Computed values

Mg2SiGeO6 in Cm, monoclinic / rigid-ion Morse (force field) / atomic volume: 9.9 Å3/atom
orthorhombic PdS2 / rVV10 / atomic volume: 19.8 Å3/atom; vs experimental value: volume 18.99 Å³/atom (diffraction)
α-GdB3O6 / PET-OMat-S (machine-learned potential) / atomic volume: 10.1 Å3/atom; vs experimental value: volume 9.81 Å³/atom (diffraction)
Hg5Se2Te3 in C2, +3% biaxial strain in the (001) plane / LDA / atomic volume: 30.6 Å3/atom
CoNiSb6 in C2/m, +2% biaxial strain in the (001) plane / PBE / atomic volume: 24.8 Å3/atom
Mg2SiGeN4 in Pc, monoclinic, +1.5% biaxial strain in the (010) plane / PBE+D3 / atomic volume: 11.7 Å3/atom
cubic perovskite CsCaCl3 in Pm-3m, +3% biaxial strain in the (110) plane / LDA / atomic volume: 29.9 Å3/atom
tetragonal SiS2 in I-42d, -3% uniaxial strain along [100] / r2SCAN / atomic volume: 21.9 Å3/atom; vs experimental value: unstrained SiS2 (I-42d): volume 21.34 Å³/atom (diffraction)
Zr2MoN3 in P-3m1, +2% biaxial strain in the (0001) plane / PET-OMAD-S (machine-learned potential) / atomic volume: 11.3 Å3/atom
FeO in Fm-3m, cubic, +1.6% biaxial strain in the (111) plane / r2SCAN / atomic volume: 9.8 Å3/atom; vs experimental value: unstrained FeO (Fm-3m): volume 10.12 Å³/atom (298 K, diffraction)
Hf6TaC7 in C2/m, monoclinic / PBE / atomic volume: 12.3 Å3/atom
BaCaHf2O6 in P4/mmm, tetragonal, at 3 GPa / PBE / atomic volume: 14.1 Å3/atom
B2 CsBr / optB88-vdW / atomic volume: 40.3 Å3/atom
WZ GaAs / PET-MAD-S 1.6 (machine-learned potential) / atomic volume: 22.8 Å3/atom; vs experimental value: GaAs (F-43m): volume 22.59 Å³/atom (diffraction)
W4S7Te in P3m1, trigonal, -1.5% uniaxial strain along [11-20] / GFN1-xTB (tight binding) / atomic volume: 17.1 Å3/atom
AgInS2 in I4/mcm, tetragonal / WC / atomic volume: 20.2 Å3/atom; vs experimental value: AgInS2 (R-3m): volume 19.76 Å³/atom (diffraction)